{"formula": "ZrHf3Si4", "sg": "Pmm2, #25", "xc": "DFT (PBE)", "formation energy per atom [eV atom⁻¹]": -0.48}
{"formula": "zirconium titanate (ZrTiO4)", "sg": "Pmma, #51", "case": "uniaxial [010] strain of -0.75%", "xc": "DFT (PBEsol)", "longest center-to-vertex distance in the Zr coordination polyhedron [Å]": 2.183, "mean lateral strain ε_lat [%]": 0.277}
{"formula": "HfRhGe", "sg": "P-62m, #189", "xc": "r2SCAN meta-GGA", "a-axis length [Å]": 6.569, "lattice parameter c [Å]": 3.914, "D_calc [g/cm^3]": 12.06, "average nearest-neighbor distance ⟨dNN⟩ [Å]": 2.603, "minimum first-shell coordination distance d_min of Hf [Å]": 2.768, "longest center-to-vertex distance in the Hf coordination polyhedron [Å]": 3.391, "experiment": "a = 6.591, c = 3.882 Å (X-ray powder diffraction)"}
{"formula": "TlCuAl2O4", "sg": "P-6m2", "xc": "WC", "electronic DOS in a window of about ±0.2 eV centered on the Fermi energy [states/eV per atom]": 0.166, "degree of spin polarisation around EF [%]": -39.22, "largest atomic spin magnetic moment [Bohr magnetons]": 0.142}
{"formula": "orthorhombic ZnSiN2", "sg": "Pna21", "case": "-0.75% uniaxial strain along [100]", "xc": "DFT (PBEsol)", "calculated electronic band gap [eV]": 3.43}
{"formula": "hafnium(IV) selenide (HfSe2)", "sg": "P42/nmc, #137", "case": "external pressure of 1 GPa", "xc": "revPBE", "volume [Å³/atom]": 24.0}
{"formula": "SrBaZr2O6", "sg": "Fm-3m, #225", "xc": "rigid-ion Morse (force field)", "lowest zone-center optical phonon frequency (negative if imaginary) [1/cm]": -67.96}
{"formula": "Zn2In2S5", "case": "ultrathin sheet, biaxially strained in plane by +3%", "xc": "PET-OMat-S (machine-learned potential)", "total energy per atom referenced to zero strain [meV atom⁻¹]": 12.64, "average in-plane stress (tensile positive) [N/m]": 4.378}
{"formula": "Ca2PbP2", "sg": "P-4m2, #115", "xc": "DFT-LDA", "formation energy per atom [eV atom⁻¹]": -0.72}
{"formula": "In2Ga6Se5S3", "sg": "P3m1, #156", "xc": "r²SCAN+D3(BJ)", "calculated electronic band gap [eV]": 1.20}
{"formula": "NiAuSn8", "sg": "C222, #21", "case": "uniaxial [001] strain of +1.5%", "xc": "PET-OMAD-S (machine-learned potential)", "volume [Å³/atom]": 23.6}
{"formula": "Y2Sc5GaN8", "sg": "P4/mmm, #123", "xc": "HSE06+D3(BJ)-ATM", "calculated lowest direct bandgap [eV]": 1.133}